Computed values

Crystal & Space group & Case & Method & Remark & Mean atomic volume [Å3/atom] & experiment \\
\hline
Zr6InGa & Pm-3 & - & HSE06 & - & 21.6 & - \\
CoPt8 & I4/mmm & under an applied pressure of 15 GPa & PBEsol & - & 13.9 & - \\
Nb & Fddd & - & GFN1-xTB (tight binding) & doubtful: it relaxed to a cell whose proportions differ from the given one's by over 8% & 19.7 & Nb (Im-3m): volume 18.07 Å³/atom (diffraction) \\
AgCuAl4 & P4/mmm & - & PET-OMat-S (machine-learned potential) & - & 17.5 & - \\
AgGaTe2 & I-42d & - & PBEsol+D3(BJ) & - & 29.1 & volume 29.51 Å³/atom (diffraction) \\
Cs2PtH6 & Fm-3m & - & SCAN & - & 19.7 & - \\
KLiZnS2 & I-4m2 & - & LDA & - & 18.9 & - \\
KLiTa2O6 & Fm-3m & - & optPBE-vdW & - & 12.8 & - \\
Be2Si2As3P & C2 & - & r2SCAN & - & 18.3 & - \\
Si7C & I-42m & - & LDA & - & 16.7 & - \\
Cd6ZnTe7 & R3m & - & r2SCAN+rVV10 & - & 33.7 & - \\
CsKAu2Se2 & Amm2 & - & PBEsol & - & 32.8 & - \\
PbCd2S3 & Imm2 & - & r2SCAN & - & 28.4 & - \\
Al5Sb2As3 & Cm & - & PET-OMAD-S (machine-learned potential) & - & 25.2 & - \\
tetragonal LaVO4 & - & - & LDA & - & 14.6 & LaVO4 (P21/c): volume 13.91 Å³/atom (diffraction) \\
AlB3PAs3 & Pm & - & HSE06 & - & 15.2 & - \\
Ga2Sb2S3Te3 & R-3m & - & HSE06+D3(BJ) & - & 23.3 & - \\
Cd2HgMgSe4 & Pmm2 & - & r2SCAN+D3(BJ)+SOC & - & 27.8 & - \\
Cu2TeBr6 & R-3 & uniaxial [1-100] strain of +2.4% & optPBE-vdW & - & 30.2 & - \\
Co2NiAl3 & C2/m & - & BEEF-vdW & - & 12.2 & - \\
ZnZrN2 & I-42d & - & r2SCAN & - & 13.7 & - \\
V3Cu2 & I4/mmm & under an applied pressure of 6 GPa & HSE06 & - & 12.2 & - \\
PbCdSSe & P3m1 & - & PET-OMat-S (machine-learned potential) & - & 29.2 & - \\
K2CaHfS4 & P2/m & - & PBEsol & - & 23.8 & - \\
Cd2Hg3Te5 & R3m & -1% biaxial strain in the (0001) plane & HISS & - & 34.2 & - \\
Ca2LaInO & P4/mmm & - & MACE-MPA-0 (machine-learned potential) & - & 24.5 & - \\
LiC2HO2 & P-1 & - & r2SCAN & - & 9.7 & volume 9.79 Å³/atom (120 K, diffraction) \\
VSi5C6 & P3m1 & - & r2SCAN & - & 10.6 & - \\
PbSnSeTe & P2/m & - & optB88-vdW & - & 31.3 & - \\
Y3CuAl3Ge2 & P-62m & - & MS2 & - & 19.4 & - \\
zircon-type LuPO4 & I41/amd & - & r2SCAN & - & 11.5 & volume 11.44 Å³/atom (298 K, diffraction) \\
hexagonal diamond Si & P63/mmc & -1% uniaxial strain along [0001] & r2SCAN & - & 20.0 & unstrained Si (Fd-3m): volume 20.02 Å³/atom (300 K, diffraction) \\